When YIn2BN4 (I4/mmm, #139) is calculated with PET-OMAD-S (machine-learned potential), the volume per atom is 12.1 Å^3/atom. When a sheet of W2S3Se (+4% biaxial strain in its plane) is calculated with Stillinger-Weber (force field), the ΔE vs. the undeformed cell is 40.68 meV per atom and the average in-plane stress (tensile positive) is 5.133 N/m. We ran MACE-MPA-0 (machine-learned potential) on MnHg2Ge2 (Fmmm, #69) (remark: not the ground state) and found that its volume per atom is 20.7 Å^3/atom. When GeSi11 (Pmm2) is calculated with PET-OMAD-S (machine-learned potential), the volume per atom is 20.2 Å^3/atom. We ran LDA on cubic K3Bi (Fm-3m, #225) and found that its GH is 8.68 GPa, its E_VRH is 22.15 GPa, its C11 is 20.65 GPa, its C12 is 14.36 GPa and its C44 is 16.62 GPa. When Ga5AlN6 (Cm, #8) is calculated with GFN1-xTB (tight binding), the volume per atom is 12.9 Å^3/atom. We ran LAK on IrCo2Ni (P3m1, #156) (+1% uniaxial deformation along [1-100]) (remark: doubtful: the cell may not be fully relaxed) and found that its ΔE vs. the undeformed cell is 0.643 meV per atom and its applied uniaxial stress (σ > 0 for tension) is 2.275 GPa. We ran PBE on RbCuTiN2 (P-4m2) (-3% uniaxial strain along [100]) and found that its effective mass of electrons is 0.42 m0. We ran PBEsol on SnSiO4 (C222_1, #20) and found that its calculated Eg is 2.95 eV. When hcp Au (P6_3/mmc, #194) is calculated with PET-OMat-S (machine-learned potential), the lowest Γ-point phonon frequency excluding acoustic modes (imaginary reported as negative) is 36.87 1/cm. We ran PBEsol on Ir2CoAl3 (C2/m, #12) (+2.4% uniaxial deformation along [010]) and found that its volume per atom is 12.9 Å^3/atom. We ran MACE-MPA-0+D3(BJ) (machine-learned potential) on PbGeO3 (R32, #155) and found that its C44 is 39.89 GPa. When K4SnS4 (P-43m, #215) ((001)-plane biaxial strain: +1.5%, cell clamped out of plane) is calculated with PET-MAD-S 1.6 (machine-learned potential), the ΔE vs. the undeformed cell is 2.079 meV per atom and the mean in-plane normal stress in the tension-positive convention is 0.686 GPa. As measured, MgSiO3 (P21/c) has a formation enthalpy of -3083.2 kJ/mol for Mg2Si2O6 (clinoenstatite, 298 K). When low clinoenstatite MgSiO3 is calculated with SevenNet-l3i5 (machine-learned potential), the enthalpy of formation is -2.81 eV per atom. We ran PBEsol on MgCoO2 (R-3m, #166) and found that its volume per atom is 9.2 Å^3/atom. When NaLiNb2O6 (R3, #146) is calculated with HSE06@PBE, the calculated Eg is 5.07 eV. We ran LDA (VWN) on Al3PAs2 (I-4m2) (remark: doubtful) and found that its effective mass of electrons is 0.33 m0. When GeSi4 (R3m, #160) ((10-10)-plane biaxial strain: +1%) is calculated with GFN1-xTB (tight binding), the volume per atom is 22.7 Å^3/atom. In the lab, Li2SO4 (P21/c) shows a highest zone-centre phonon of 1194 cm⁻¹ (Raman). When Li2SO4 (Cmcm, #63) is calculated with PBEsol (remark: without LO-TO splitting), the highest phonon wavenumber at q = 0 (without LO–TO splitting) is 1154 1/cm. When K2IrMoO6 (P4/mmm, #123) is calculated with HSE06, the calculated Eg is 0.00 eV. We ran GLLB-SC on Sn3N4 (I-43d, #220) and found that its effective mass of electrons is 0.12 m0. We ran PBEsol on AuCuSn8 (C222, #21) (+1% uniaxial deformation along [100]) (remark: doubtful) and found that its DOS within ~0.2 eV of EF is 0.463 states/eV per atom. When YSnGe (Cmcm, #63) is calculated with LDA, the enthalpy of formation is -0.58 eV per atom. We ran GW (G0W0 from PBE) on SiH (P-3m1, #164) ((0001)-plane biaxial strain: -2%) and found that its calculated Eg is 3.03 eV. When Ge3Hf3N8 (R3) is calculated with PET-OMAD-S (machine-learned potential) (remark: without LO-TO splitting), the highest phonon wavenumber at q = 0 (without LO–TO splitting) is 826 1/cm. When NaYIr5Ag5 (Cmm2, #35) (under 3 GPa) is calculated with PBE+rVV10L, the DOS within ~0.4 eV of EF is 0.626 states/eV per atom. When Al4S3Se3 (P2/m) (+0.75% uniaxial strain along [100]) is calculated with PBEsol+D3(BJ), the effective mass of electrons is 0.29 m0. When BeSnCTe (I2_12_12_1, #24) is calculated with TPSS (remark: doubtful: it includes the strain energy of another functional's geometry), the enthalpy of formation is 0.41 eV per atom. When HgIn (R-3m, #166) ((0001)-plane biaxial strain: +2.4%) is calculated with PBEsol, the lowest Γ-point phonon frequency excluding acoustic modes (imaginary reported as negative) is 67.33 1/cm. Measurements on unstrained BiOI (P4/nmm) find a volume of 24.16 Å³/atom (diffraction). We ran PBE+D3(BJ) on tetragonal BiOI ((001)-plane biaxial strain: +0.8%) and found that its volume per atom is 24.5 Å^3/atom. We ran MACE-MPA-0 (machine-learned potential) on Ti8Mo4CN3 (P-3m1, #164) (under 4 GPa) and found that its volume per atom is 12.9 Å^3/atom. We ran PBE on NaBeAs (F-43m, #216) and found that its speed of sound (longitudinal, polycrystalline) is 4.985 km/s, its shear sound speed (polycrystalline) is 2.576 km/s and its Debye temperature ΘD from the average sound velocity is 335.6 K.